{"compound": "SiGe5N8", "space_group": "I-4", "method": "r2SCAN", "remark": "doubtful", "hole effective mass (harmonic mean over directions) [mₑ]": 1.480}
{"compound": "CeO", "space_group": "R3m", "system": "at 9 GPa", "method": "MACE-MPA-0 (machine-learned potential)", "remark": "not the ground state; doubtful", "cell volume per atom [Å^3/atom]": 18}
{"compound": "GaAl3O6", "space_group": "R3", "system": "biaxial ε∥ = +2.4%, (0001) plane", "method": "HSE06@PBE", "calculated minimum direct band gap [eV]": 5.675, "expt.": "GaAl3O6 (alloy, R-3c): band gap = 7.88 eV (film, XPS energy-loss onset)"}
{"compound": "SiO2", "space_group": "Ima2", "system": "-0.8% biaxial strain in the (001) plane", "method": "HSE06@PBE", "calculated energy band gap [eV]": 7.4, "expt.": "unstrained SiO2 (amorphous): band gap = 8.9 eV (approximate)"}
{"compound": "AgBiO2", "space_group": "Pmc21", "method": "PBEsol", "calculated minimum direct band gap [eV]": 0.897}
{"compound": "CdSn3O4", "space_group": "Pmm2", "system": "at 6 gigapascals", "method": "r2SCAN+D3(BJ)", "lattice parameter a [Å]": 3.653, "lattice parameter b [Å]": 7.609, "c-axis length [Å]": 4.363, "crystal density [g cm⁻³]": 7.291, "average nearest-neighbor distance ⟨dNN⟩ [Å]": 2.145, "shortest Cd nearest-neighbour distance [Å]": 2.223}
{"compound": "HgPSe3", "space_group": "C2/m", "method": "vdW-DF-cx", "remark": "doubtful: the gap is so narrow that the bands may be inverted", "average electron effective mass [mₑ]": 0.13}
{"compound": "ferroelectric lithium metaniobate", "space_group": "R3c", "system": "[11-20] axis strained by +2.4%, remaining dimensions unchanged", "method": "PBE", "min. optical phonon freq. at Γ (imag. as negative) [cm-1]": 137.2}
{"compound": "tetragonal Ruddlesden-Popper Sr3Hf2O7", "space_group": "I4/mmm", "system": "biaxial ε∥ = -0.8%, (001) plane", "method": "r2SCAN", "cell volume per atom [Å^3/atom]": 15}
{"compound": "Mn2FePtNi4", "space_group": "Pmm2", "system": "biaxial ε∥ = -3%, (010) plane", "method": "PBEsol", "cell volume per atom [Å^3/atom]": 11}
{"compound": "TiNbRu2", "space_group": "Fm-3m", "system": "at 15 gigapascals", "method": "r2SCAN", "cell volume per atom [Å^3/atom]": 14}
{"compound": "MnPd", "space_group": "Pm-3m", "method": "LAK", "remark": "not the ground state", "DOS near EF (about ±0.2 eV) [states/eV per atom]": 0.434, "⟨vF⟩ [10⁵ m/s]": 7.494, "spin polarisation of the electronic states near the Fermi level [%]": -38.02, "largest local spin magnetic moment μ_spin [Bohr magnetons]": 4.224, "expt.": "MnPd (P4/mmm): ordered moment = 4.4 μB (for Mn, neutron diffraction)"}